Calculated properties

r²SCAN+D3(BJ) gives triclinic C₃H₃N₇O₃ [P1̄] an atomic volume of 11 Å^3/atom. As measured, it has a volume of 10.86 Å³/atom (150 K, diffraction). r²SCAN predicts that trigonal In₅GaP₅As [P3m1] has a calculated bandgap energy of 0.5 eV. r²SCAN gives hexagonal BaMoSe₃ [P6₃/mmc] (at a pressure of 4 GPa) a cell length a of 6.906 Å, a c-axis lattice parameter of 5.919 Å, a calculated density of 6.387 g/cc, an average nearest-neighbor distance ⟨d_NN⟩ of 2.731 Å, a smallest first-neighbour distance of selenium of 2.550 Å and a longest Se–neighbour distance in the first coordination sphere of 2.550 Å. r²SCAN predicts that NpZn3 [Pm-3m] (remark: not the ground state) has a net magnetization of 0.0 μB per atom.